PBEsol gives Pb3Mg3Se5Te (P3m1, trigonal) (remark: without LO-TO splitting) a highest zone-center phonon frequency of 289 cm-1.
HSE06 gives VTi2SiC4 (P3m1, trigonal) (remark: without LO-TO splitting) a highest zone-center phonon frequency of 801 cm-1.
PBEsol gives MgCaS2 (R-3m, rhombohedral) (remark: without LO-TO splitting) a highest zone-center phonon frequency of 313 cm-1.
GFN1-xTB (tight binding) gives CaF2-type nickel disilicide ((111) in-plane biaxial strain of +3.6%) (remark: without LO-TO splitting) a highest zone-center phonon frequency of 207 cm-1.
PBEsol gives AlSb2O4Br (P4/mmm, tetragonal) (remark: without LO-TO splitting) a highest zone-center phonon frequency of 621 cm-1.
rVV10 predicts that InHBrI (R3m) (remark: without LO-TO splitting) has a highest zone-center phonon frequency of 760 cm-1.
SevenNet-l3i5 (machine-learned potential) predicts that Cu3InC (Pm-3m) (on the lattice of Ni3InC) (remark: without LO-TO splitting) has a highest zone-center phonon frequency of 638 cm-1.
PBEsol predicts that Ac2YTl3Te6 (C2/m, monoclinic) ((010) in-plane biaxial strain of +1%) (remark: without LO-TO splitting) has a highest zone-center phonon frequency of 141 cm-1.
PET-OMAD-S (machine-learned potential) gives LaFeGe3 (I4mm, tetragonal) (remark: without LO-TO splitting) a highest zone-center phonon frequency of 306 cm-1.
r²SCAN gives MoPt2-type VPt2 ((010) in-plane biaxial strain of -1.5%) (remark: without LO-TO splitting) a highest zone-center phonon frequency of 233 cm-1.
MACE-MPA-0 (machine-learned potential) gives Ba2Au4ZnGaIn2 (C222, orthorhombic) (+2% (001) biaxial strain, out-of-plane dimension fixed) (remark: without LO-TO splitting) a highest zone-center phonon frequency of 125 cm-1.
PBEsol predicts that zinc blende gallium nitride ((110) in-plane biaxial strain of +2.4%) (remark: without LO-TO splitting) has a highest zone-center phonon frequency of 517 cm-1. As measured, unstrained GaN (F-43m) has a highest zone-centre phonon of 552 cm⁻¹.